{"formula": "2H-molybdenum ditelluride", "xc": "HSE06 hybrid DFT", "calculated widest band gap in the vicinity of the Fermi level [eV]": 1.130, "calculated HOMO-LUMO energy gap ΔEHL [eV]": 1.130, "measured": "band gap = 0.96 eV (2H (alpha), 77 K, scanning tunneling spectroscopy)"}
{"formula": "Mo4S2Se3Te3", "sg": "P3m1", "xc": "HSE06 hybrid DFT", "calculated widest band gap in the vicinity of the Fermi level [eV]": 0.229, "calculated HOMO-LUMO energy gap ΔEHL [eV]": 0.229}
{"formula": "In3AlP3As", "sg": "P3m1", "case": "Si substituting for P (next to 1 Al and 3 In), 8.33% Si", "xc": "r2SCAN meta-GGA", "calculated widest band gap in the vicinity of the Fermi level [eV]": 0.942, "calculated HOMO-LUMO energy gap ΔEHL [eV]": 0.000}
{"formula": "Sr2H2ClBr", "sg": "P4mm, No. 99", "case": "neutral H vacancy (V_H), simulation box of 24 atoms", "xc": "PBE+D3", "calculated widest band gap in the vicinity of the Fermi level [eV]": 2.785, "calculated HOMO-LUMO energy gap ΔEHL [eV]": 0.847}
{"formula": "GeSi2N4", "sg": "Pm, No. 6", "case": "neutral N vacancy (V_N) (site 8 of 8), simulation box of 28 atoms", "xc": "DFT-LDA", "calculated widest band gap in the vicinity of the Fermi level [eV]": 1.108, "calculated HOMO-LUMO energy gap ΔEHL [eV]": 0.000}
{"formula": "Ge2N2O", "sg": "Cm, No. 8", "xc": "DFT (PBEsol)", "calculated widest band gap in the vicinity of the Fermi level [eV]": 2.808, "calculated HOMO-LUMO energy gap ΔEHL [eV]": 2.808}
{"formula": "Ca8SCl15", "sg": "Cm, No. 8", "case": "near configuration", "xc": "DFT-LDA", "calculated widest band gap in the vicinity of the Fermi level [eV]": 2.547, "calculated HOMO-LUMO energy gap ΔEHL [eV]": 2.547}
{"formula": "InGa5As6", "sg": "P1", "xc": "HSEsol", "calculated widest band gap in the vicinity of the Fermi level [eV]": 0.924, "calculated HOMO-LUMO energy gap ΔEHL [eV]": 0.924}
{"formula": "W3MoS8", "sg": "P-6m2, No. 187", "case": "neutral S vacancy (V_S) (site 4 of 4), simulation box of 48 atoms", "xc": "HSE06@PBE", "calculated widest band gap in the vicinity of the Fermi level [eV]": 0.933, "calculated HOMO-LUMO energy gap ΔEHL [eV]": 0.933, "measured": "Mo0.25W0.75S2 (alloy, P63/mmc): band gap = 2.27 eV (1 layer, 300 K, scanning tunnelling spectroscopy)"}
{"formula": "WMo3S4Se4", "sg": "Cm", "case": "neutral S vacancy (site 3 of 4), 24-atom cell", "xc": "HSE06@PBE", "calculated widest band gap in the vicinity of the Fermi level [eV]": 0.783, "calculated HOMO-LUMO energy gap ΔEHL [eV]": 0.783}
{"formula": "ScInSiGeO7", "sg": "P1", "case": "neutral O interstitial, 33-atom cell", "xc": "HSE03", "calculated widest band gap in the vicinity of the Fermi level [eV]": 4.133, "calculated HOMO-LUMO energy gap ΔEHL [eV]": 4.133}
{"formula": "TaMo2ReS8", "sg": "Pmm2, No. 25", "xc": "rev-vdW-DF2", "calculated widest band gap in the vicinity of the Fermi level [eV]": 0.609, "calculated HOMO-LUMO energy gap ΔEHL [eV]": 0.609}